Simulation summary

At the r2SCAN+SOC level, rhombohedral Al4Sb3As in R-3m (at 4.5 GPa) shows an electronic density of states near the Fermi level (within about 0.2 eV) of 0.375 states/eV per atom.
According to PET-OMat-S (machine-learned potential), Nb3Ru2Mo in Amm2 (remark: without LO-TO splitting) has a highest optical phonon frequency at Γ of 244 cm-1.
At the PBEsol level, monoclinic CsKO2 in C2/c shows an average ε_∞ of 3.063 and an orientationally averaged refractive index in the long-wavelength limit of 1.750.
At the r2SCAN level, Ba2STe in R3m shows a cell volume per atom of 38.2 Å³/atom.
At the LAK level, BaMnWO6 in P312 (-2% uniaxial strain along [11-20]) shows a net spin moment of 0.33 μ_B/atom.
At the PBEsol level, monoclinic Zn2As2O7 in C2/c shows a cell volume per atom of 12.4 Å³/atom.
According to r2SCAN-L, trigonal HfTi3Ga2 in P-3m1 (remark: doubtful: it includes the strain energy of another functional's geometry) has a formation energy of -0.39 eV/atom.
In the lab, Ag2ZnSiO4 (Pc) shows a = 5.42 Å (powder X-ray diffraction, on the paper's own axes). According to HSE06, monoclinic Ag2ZnSiO4 in Pc (-1% uniaxial strain along [001]) has a lattice parameter along the a axis of 5.462 Å, a lattice parameter b of 5.560 Å, a unit-cell edge length c of 8.725 Å, a density ρ of 5.885 g/cc, a mean nearest-neighbour (NN) spacing of 1.852 Å and a distance from oxygen to the closest atom in its first coordination shell of 1.632 Å.
According to MACE-MPA-0+D3(BJ) (machine-learned potential), hexagonal N in P63/mmc (at 1 GPa) has a cell volume per atom of 19.4 Å³/atom.
At the LDA level, monoclinic FeTaTeSe2 in Pm (remark: not the ground state) shows a net spin moment of 0.46 μ_B/atom.
Measurements on S (Fddd) find a band gap of 2.6 eV (300 K). According to HSE06+D3, trigonal S in P3221 (remark: doubtful: the cells may differ in a second way, such as a distortion that only some of them made, so their differences needn't come from the stated change) has a calculated E_g of 3.47 eV.
In the lab, unstrained VS2 (P-3m1) shows a highest zone-centre phonon of 390 cm⁻¹ (powder, 5 K, far-infrared absorption in a CsI pellet). According to r2SCAN+D3(BJ), 1T-VS2 in P-3m1 (-1.2% uniaxial strain along [11-20]) (remark: without LO-TO splitting) has a highest optical phonon frequency at Γ of 404 cm-1.